Simulation summary

Crystal  Space group  Case  Theory  Result  experimental value
Co2FeSb3O12  I41md  -  r²SCAN+U  largest atomic moment 3.98 μB; magnetisation 0.00 T; lead of parallel spins over the best other order -109 meV per magnetic atom  -
MoTcN$_{10}$Cl$_5$  Pm, monoclinic  -  r2SCAN  formation energy -0.39 eV/atom  -
ordered Ba$_{2.5}$Sr$_{0.5}$SiO$_5$  Fmm2, orthorhombic  -  G₀W₀@r²SCAN  least direct gap by G0W0 from r2SCAN 5.87 eV; excess of the least direct gap over the band gap by G0W0 from r2SCAN 0.07 eV  -
Sn2OF5  C2/m  -  r2SCAN  formation energy -2.49 eV/atom  -
K2NbVCl6  C2/m  -  r²SCAN+U  largest atomic moment 2.39 μB; magnetisation 0.00 T; lead of parallel spins over the best other order -279 meV per magnetic atom  -
Ba$_4$P$_2$S  I$\bar{4}$2d, tetragonal  -  r²SCAN+rVV10  volume 32.4 Å³/atom  -
Eu$_5$SiO$_4$Cl$_6$  C2/c, monoclinic  -  r2SCAN  net magnetic moment 2.19 μB/atom  -
RbPCl6  R-3m, no. 166  -  diffusion Monte Carlo on cohesion (with LDA's fixed nodes, against r²SCAN+rVV10)  correction by diffusion Monte Carlo to the cohesive energy -0.11 eV per atom  -
Ag2PS3  P-1  start: r²SCAN  GW (G₀W₀@r²SCAN)  computed band gap 2.98 eV  -
CsCuS  Cmcm, orthorhombic  -  r²SCAN+rVV10  formation energy -0.89 eV/atom  -
CsCrCl$_4$  C2/c, monoclinic  -  PBE  computed band gap 1.68 eV  -
MgC2O4Cl2  C2  -  r²SCAN+rVV10  net magnetic moment 0.00 μB/atom  -
(CNCl)(CCl$_4$)  P2$_1$/m, monoclinic  -  r²SCAN+D4  volume 25.3 Å³/atom  -
Na$_2$Au  Pnma, orthorhombic  -  r2SCAN  net magnetic moment 0.00 μB/atom  -
NH4PCl4  C2/m  -  r²SCAN+D4  computed least direct gap 3.56 eV  -
antiperovskite Li$_3$OCl  -  -  PBE  density 2.05 g/cm³; energy above competing phases 25 meV/atom; cohesive energy 3.71 eV/atom  -
CrBO3  C2/m  -  PBE  formation energy -2.04 eV/atom  -
CaGdZr$_3$N$_5$  R3m, rhombohedral  -  r2SCAN  volume 13.1 Å³/atom  -
BaTa$_2$O$_6$  P6$_3$/mcm, hexagonal  -  G0W0 with spin-orbit coupling  computed band gap 6.48 eV  BaTa2O6 (orthorhombic): band gap = 4.1 eV
CuO  P4$_2$/m, tetragonal  -  r2SCAN  net magnetic moment 0.25 μB/atom  -
Cr3Si-type Mo$_3$Si  -  -  r2SCAN  net magnetic moment 0.00 μB/atom  -
NiAs-type FeN  -  double counting: fixed, kelvin: 600  PBEsol+DMFT at 600 K with a fixed double counting  magnetic ions' share of the states at the poorer edge of the gap by DMFT, taken as 0 if there is no gap or a wide band sets it 0.0 %; mean lasting moment of the Fe atoms by DMFT 1.6 μB  -
BaYMn2O6  Fm-3m  -  r2SCAN  density 6.24 g/cm³; energy above competing phases 165 meV/atom; cohesive energy 5.63 eV/atom; states at Fermi level 0.10 per eV per atom  -
π-YBO$_3$  -  -  HSE06  net magnetic moment 0.00 μB/atom  -
Ca$_2$Nb$_2$O$_7$  Cmc2$_1$, orthorhombic  -  r2SCAN  volume 13.0 Å³/atom  Ca2Nb2O7 (Pna21): volume = 12.73 Å³/atom (293 K, diffraction)
antifluorite Sr$_2$Si  -  -  r2SCAN  volume 37.0 Å³/atom  Sr2Si (Pnma): volume = 33.35 Å³/atom (diffraction)
Pb$_2$InBr$_3$Cl$_2$  I4cm, tetragonal  -  r²SCAN+rVV10  net magnetic moment 0.00 μB/atom  -
GdU$_2$O$_5$F  Imm2, orthorhombic  -  HSE06  largest atomic moment 6.88 μB; magnetisation 0.28 T; lead of parallel spins over the best other order -1 meV per magnetic atom  -
PH$_3$Cl$_2$  R$\bar{3}$m, rhombohedral  -  r²SCAN+D4  formation energy -0.40 eV/atom  -
Mg2Hf5O12  P-1  -  PBE  density 8.36 g/cm³; energy above competing phases 31 meV/atom; cohesive energy 7.08 eV/atom  -
Mn$_3$SbO$_6$  P1, triclinic  -  r²SCAN+U  density 5.53 g/cm³  -
FeNiSi$_4$  R$\bar{3}$m, rhombohedral  non-spin-polarized  PBE  bulk modulus 168 GPa  -